DFT results

Q: What does PET-OMat-S+D3(BJ) (machine-learned potential) give for In2GaAs3 (Cmc21)?
A: The formation energy is -0.2 eV per atom.

Q: What does PET-MAD-S 1.6 (machine-learned potential) give for rhombohedral YOF (R-3m) (-2.4% biaxial strain in the (0001) plane)?
A: The energy relative to the unstrained cell is 11.64 meV/atom and the mean in-plane stress, positive in tension is -6.197 GPa.

Q: What does SevenNet-0 (machine-learned potential) give for AlInSb2 (Ima2)?
A: The volume is 33 Å³ per atom.

Q: What does PBEsol give for InGaAl3As5 (Imm2)?
A: The electron effective mass is 0.07 electron masses.

Q: What does PET-OMAD-S+D3(BJ) (machine-learned potential) give for MgScSe2I (I-4m2) (at 4.5 GPa)?
A: The volume is 25 Å³ per atom.

Q: What does PBE give for TiHfSiGe (Pmmm)?
A: The density is 8.015 g/cm³, the mean distance to the nearest neighbour is 2.699 Å, the lattice constant a is 3.809 Å, the lattice constant b is 3.826 Å, the lattice constant c is 4.650 Å and the mean distance from the Hf site to its 12 nearest neighbours is 2.905 Å.

Task: estimate the PBE result for SbPbAsO6 (P312).
Answer: electron effective mass 0.37 electron masses

Task: estimate the PBE result for In2GaN3 (P3m1).
Answer: formation energy 0.0 eV per atom

Task: estimate the r2SCAN result for wurtzite InSb (P63mc) (+1.5% uniaxial strain along [1-100]).
Answer: energy relative to the unstrained cell 1.407 meV/atom and uniaxial stress, positive in tension 0.862 GPa

Q: What does PBE give for GeSi3 (P3m1) (+3% biaxial strain in the (0001) plane) (remark: without LO-TO splitting)?
A: The highest zone-center phonon is 456 cm⁻¹.
As measured, Si0.75Ge0.25 (diamond-type random alloy, Fd-3m) has a highest zone-centre phonon of 502 cm⁻¹ (film, 300 K, Raman scattering).

Task: estimate the PBE result for ReYSi (P4/nmm) (on the lattice of YMnSi).
Answer: density of states within about 0.2 eV of the Fermi level 0.825 states/eV per atom

Task: estimate the PBE result for V4GeS8 (F-43m).
Answer: lattice constant a 9.706 Å, density 3.871 g/cm³ and mean distance to the nearest neighbour 2.292 Å
As measured, it has a = 9.655 Å (300 K, diffraction) and a density of 3.932 g/cm³ (cubic, calculated from X-ray cell).

Q: What does PBEsol give for Fe2IrPt3Ni2 (Pmmm)?
A: The density is 15.93 g/cm³, the mean distance to the nearest neighbour is 2.612 Å, the lattice constant a is 3.790 Å, the lattice constant b is 3.829 Å, the lattice constant c is 7.232 Å and the mean distance from the Ir site to its 12 nearest neighbours is 2.639 Å.

Q: What does PET-MAD-S 1.6 (machine-learned potential) give for AlGaN2 (R-3m)?
A: The formation energy is -0.8 eV per atom.

Task: estimate the PBEsol result for Pb5C4Ge (R3m) (at 1 GPa).
Answer: change in volume -1.297 %

Task: estimate the PBEsol result for V2BiTaLi4O12 (R3) (+2.4% biaxial strain in the (0001) plane).
Answer: energy relative to the unstrained cell 7.376 meV/atom and mean in-plane stress, positive in tension 4.664 GPa

Q: What does r2SCAN give for TiHfPb2O6 (Fm-3m)?
A: The formation energy is -2.7 eV per atom.

Q: What does r2SCAN give for HfWSi2O8 (Imm2) (+2% biaxial strain in the (001) plane, other dimensions held) (remark: doubtful)?
A: The energy relative to the unstrained cell is 12.27 meV/atom.

Task: estimate the optB88-vdW result for WSSe (P-3m1).
Answer: lowest optical phonon at the zone centre (negative if imaginary) 22.65 cm⁻¹

Q: What does PBE give for body-centered cubic Au?
A: The volume is 18 Å³ per atom.
Measurements on Au (Fm-3m) find a volume of 16.88 Å³/atom (293 K, diffraction).

Q: What does SevenNet-l3i5 (machine-learned potential) give for Ca3Mg2 (P4/mbm) (remark: doubtful: it relaxed to a cell whose proportions differ from the given one's by over 8%)?
A: The shear modulus (Hill average) is 9.89 GPa, the Young's modulus (Hill average) is 26.25 GPa, the elastic constant C11 is 37.43 GPa, the elastic constant C12 is 19.45 GPa, the elastic constant C13 is 21.59 GPa and the elastic constant C33 is 28.91 GPa.

Task: estimate the PET-OMat-S (machine-learned potential) result for Sn2Cu3Ni3 (Pmm2) (+1% biaxial strain in the (100) plane).
Answer: energy relative to the unstrained cell 1.714 meV/atom and mean in-plane stress, positive in tension 2.027 GPa

Q: What does LDA give for NiMnP2S6 (C2) (-2.4% biaxial strain in the (001) plane)?
A: The magnetic moment is 0.3 μB per atom.

Task: estimate the PBE+rVV10L result for CdSnO3 (Pnma) (remark: doubtful: it includes the strain energy of another functional's geometry).
Answer: formation energy -1.5 eV per atom

Task: estimate the PBE result for MgCd5S3Se3 (P3m1) (-1% biaxial strain in the (0001) plane).
Answer: lattice constant a 4.227 Å, lattice constant c 21.02 Å, density 4.693 g/cm³, mean distance to the nearest neighbour 2.566 Å, shortest distance from S to its first shell of neighbours 2.463 Å and longest distance from S to its first shell of neighbours 2.580 Å

Q: What does MACE-MPA-0 (machine-learned potential) give for NbAlCa2O6 (P4/mmm)?
A: The volume is 12 Å³ per atom.

Q: What does Stillinger-Weber (force field) give for a freestanding sheet of WS2 (+1% biaxial strain in its plane) (remark: without LO-TO splitting)?
A: The highest zone-center phonon is 487 cm⁻¹.

Q: What does r2SCAN give for HfSiC2 (P63mc) (remark: doubtful)?
A: The formation energy is -0.2 eV per atom.

Q: What does Stillinger-Weber (force field) give for Cd2Zn2S3Se (P3m1) (remark: without LO-TO splitting)?
A: The highest zone-center phonon is 430 cm⁻¹.

Task: estimate the PBE result for TaVO4 (Cmmm) (+2.4% uniaxial strain along [001]).
Answer: magnetic moment 0.3 μB per atom

Q: What does HSE06@PBE give for a freestanding sheet of Sn2ZrS6?
A: The electron affinity is 5.4 eV.

Q: What does PET-OMAD-S (machine-learned potential) give for tetragonal WSi2 (I4/mmm) (+1.2% uniaxial strain along [110])?
A: The energy relative to the unstrained cell is 2.443 meV/atom and the uniaxial stress, positive in tension is 4.831 GPa.